Simulation summary

LaRuSi (P4/nmm) by PBEsol => lattice parameter a 4.211 Å, cell parameter along the c axis 7.019 Å; vs expt.: a = 4.211, c = 7.078 Å (diffraction)
tantalum pentoxide (Cmmm), substitutional Ti on the Ta site (TiTa), 1 in every 8 substituted by PBEsol => lattice parameter a 3.840 Å, lattice parameter b 12.95 Å, cell parameter along the c axis 3.865 Å, average distance from the dopant site to its 6 nearest neighbors 1.980 Å, relative change in volume per atom -0.637 %
RhCu (P-6m2) by PBE => lattice parameter a 2.669 Å, cell parameter along the c axis 4.314 Å, ρ 10.39 g/cc, mean nearest-neighbor separation 2.651 Å, minimum interatomic distance 2.651 Å
Hf$_4$Zr$_2$AlGa (Pmm2) by r2SCAN => lattice parameter a 3.146 Å, lattice parameter b 4.965 Å, cell parameter along the c axis 5.300 Å, ρ 9.959 g/cc, mean nearest-neighbor separation 3.013 Å, average nearest-neighbor distance around Al (CN = 12) 3.079 Å